Pb2Y2ZnW2O12 (R-3), -0.5% biaxial strain in the (0001) plane; PBEsol; volume 12.4 A^3/atom
AlCrF<sub>6</sub> (#123), P4/mmm atomic arrangement with 33% mixed pairs; r2SCAN+rVV10; volume 12.7 A^3/atom
Pt<sub>2</sub>TiS<sub>6</sub> (#148); HSE06+D3; volume 19.5 A^3/atom
SnGeSi4N8 (Pm), -0.5% uniaxial strain along [100]; GFN1-xTB (tight binding); volume 11.8 A^3/atom
Cu<sub>4</sub>AgIr<sub>2</sub> (#160); SevenNet-0 (machine-learned potential); volume 13.7 A^3/atom
rhombohedral BN, under 4.5 GPa pressure; optB88-vdW; volume 8.2 A^3/atom; vs expt.: BN (F-43m) at ambient pressure: volume = 5.91 Å³/atom (diffraction)
SrGa2 (P6/mmm), +4.5% uniaxial strain along [1-100]; LAK; volume 27.5 A^3/atom
AuAgW<sub>16</sub> (#12); r2SCAN; volume 16.1 A^3/atom